Simulation summary

Measurements on Cu (Fm-3m) find a volume of 11.81 Å³/atom (diffraction). When hcp copper is calculated with EAM (force field), the mean atomic volume is 12.0 Å3/atom.
We ran r2SCAN+D3(BJ) on CsNaZn2P2 (P4mm) and found that its mean atomic volume is 23.6 Å3/atom.
When HfZrCSb (P-6m2) is calculated with r2SCAN, the mean atomic volume is 17.7 Å3/atom.
When Sn3Ge2Si3 (P3m1) (at 2 GPa) is calculated with GFN1-xTB (tight binding), the mean atomic volume is 25.5 Å3/atom.